DFT results

| Formula | Space group | Case | measured | Method | Bulk elastic modulus [GPa] |
|---|---|---|---|---|---|
| In4S3Se3 | R32 | - | - | PET-MAD-S 1.6 (machine-learned potential) | 72 |
| AgCu2Ni | P4/mmm | - | - | PET-OMat-S (machine-learned potential) | 142 |
| MnFePtNi9 | P3m1 | - | - | PET-OMat-S (machine-learned potential) | 190 |
| bcc molybdenum | - | - | bulk modulus 261.2 GPa (bcc, polycrystal, 298 K) | r2SCAN+rVV10 | 280 |
| VSrEuO4 | I4mm | - | - | PET-OMat-S (machine-learned potential) | 129 |
| B2 CoFe | - | - | bulk modulus 188 GPa (300 K) | r2SCAN | 197 |
| Ni3Pt2Fe5 | P2/m | - | - | PET-OMat-S (machine-learned potential) | 173 |
| SnSi7C8 | P3m1 | - | - | PET-MAD-S 1.6 (machine-learned potential) | 197 |
| cubic rubidium cadmium fluoride | - | - | bulk modulus 61.4 GPa (cubic perovskite, 298 K, adiabatic, from single-crystal elastic constants, ultrasonic pulse) | PBEsol | 62 |
| TlCsF2 | P4/mmm | - | - | PET-MAD-S 1.6 (machine-learned potential) | 30 |
| TiP (titanium phosphide) | Fm-3m | - | - | r2SCAN | 143 |
| MgAl7 | R-3m | - | - | PET-MAD-S 1.6 (machine-learned potential) | 77 |
| metacinnabar (mercury sulfide) | - | - | HgS (cinnabar): bulk modulus 19.4 GPa (isothermal, powder XRD) | PBE | 51 |
| MnFeCo2Ni4 | Pmm2 | - | - | MACE-MPA-0 (machine-learned potential) | 182 |
| Sn2SSe | R-3m | - | - | PBEsol | 58 |
| AlV6As | Pm-3 | - | - | SevenNet-l3i5 (machine-learned potential) | 164 |
| FeCoB2 | Cc | - | - | MACE-MPA-0 (machine-learned potential) | 260 |
| Cu | Fm-3m | - | bulk modulus 140 GPa (293 K, soft) | TPSS | 161 |
| Ti (titanium) | Fm-3m | - | Ti (P63/mmc): bulk modulus 106.4 GPa (polycrystal, 293 K, resonant ultrasound spectroscopy) | GFN1-xTB (tight binding) | 152 |
| Ru (ruthenium) | Fm-3m | - | Ru (hcp, P63/mmc): bulk modulus 327 GPa | PBEsol | 338 |
| HgBaS2 | R-3m | - | - | PBEsol | 28 |
| Fe2Mn | Fmmm | - | - | PET-OMat-S (machine-learned potential) | 168 |
| Ga2In2Se3Te | Cm | - | - | PET-OMAD-S+D3(BJ) (machine-learned potential) | 36 |
| GeC | Fm-3m | on the lattice of SiC | - | PET-MAD-S 1.6 (machine-learned potential) | 443 |
| Re2S3Se | P3m1 | - | - | PBE+D3(BJ) | 50 |
| YOBiS2 | P4/nmm | - | - | MACE-MPA-0+D3(BJ) (machine-learned potential) | 76 |
| SnGe | P63mc | - | - | LDA | 56 |
| Ga3Mg | Pm-3m | in the unit cell of LuGa3 | - | rev-vdW-DF2 | 51 |
| AlGaCu2O4 | P-3m1 | - | - | MACE-MPA-0 (machine-learned potential) | 151 |
| In3HfN4 | Pm-3m | - | - | GFN1-xTB (tight binding) | 119 |
| elpasolite cesium sodium scandium chloride | - | - | - | PBEsol | 23 |
| Zr2CaBaO6 | Fm-3m | - | - | PBEsol | 165 |